DFT results

crystal	space group	case	lab value	theory	remark	result
TiPtNi2Si8	Cmmm, #65	-	-	PET-OMat-S (machine-learned potential)	-	shear modulus (Hill average) 47.80 GPa; Young's modulus (Hill average) 127.8 GPa
zinc blende GaN	-	(001) in-plane biaxial strain of +1%	unstrained GaN (P63mc): volume = 11.52 Å³/atom (diffraction)	PET-MAD-S 1.6 (machine-learned potential)	-	volume 11.5 Å³/atom
In2GaPSb2	Imm2, #44	-	-	LDA	doubtful	elastic Debye temperature 242.3 K
SnSi2Ge3	Imm2, #44	(001) in-plane biaxial strain of +2.4%	-	GFN1-xTB (tight binding)	without LO-TO splitting	top optical phonon 337 cm-1
ordered Sr0.5Ca0.5SnO3	Fm-3m, #225	-	-	r²SCAN	doubtful	hole mass (harmonic mean over directions) 1.026 m_e
zinc-blende CdS	F-43m	-	volume = 24.81 Å³/atom (diffraction)	PET-MAD-S 1.6 (machine-learned potential)	-	volume 25.4 Å³/atom
FeNi3	Cmmm, #65	in the unit cell of PdNi3	unstrained FeNi3 (Pm-3m): ordered moment = 3 μB (for Fe, ordered alloy, approximate value, neutron scattering)	PW91	-	density of states within about 0.2 eV of the Fermi level 1.121 states/eV per atom; mean Fermi velocity 2.712 10⁵ m/s; spin polarisation near the Fermi level -72.08 %; largest spin moment on one atom 2.838 μB
Ca2ZrTeO6	C2/m, #12	-	-	PBE	-	energy of formation -2.51 eV/atom
GeBi3SbTe7	P3m1	-	-	rev-vdW-DF2	-	energy of formation -0.18 eV/atom
PbHF	F-43m, #216	-	-	LDA	-	calculated band gap 0.00 eV
Y2O3	R-3c, #167	(0001) in-plane biaxial strain of +1.5%	unstrained Y2O3 (Ia-3): volume = 14.87 Å³/atom (diffraction)	RPBE	-	volume 15.3 Å³/atom
SiC	Imm2, #44	-	SiC (51-layer polytype, R3m): volume = 10.34 Å³/atom (diffraction)	PET-OMat-S (machine-learned potential)	-	volume 10.7 Å³/atom
ordered Sn0.5Si0.5O2	Cmmm, #65	(100) in-plane biaxial strain of -0.8%	-	PBE	without LO-TO splitting	top optical phonon 817 cm-1
Lu2O3	R-3c, #167	-	Lu2O3 (Ia-3): highest zone-centre phonon = 612 cm⁻¹ (Raman)	PBEsol	without LO-TO splitting	top optical phonon 603 cm-1
ordered Cd0.5Zn0.5S0.5Se0.5	P3m1, #156	-	Cd0.5Zn0.5S0.5Se0.5 (wurtzite, P63mc): band gap = 2.43 eV (film, 300 K, optical transmission)	AM05	-	calculated smallest direct gap 1.226 eV
zinc blende InSb	F-43m, #216	+1% [001] uniaxial strain, lateral dimensions fixed	unstrained InSb (ZnS type, F-43m): band gap = 0.17 eV (298 K)	PBE	-	calculated band gap 0.00 eV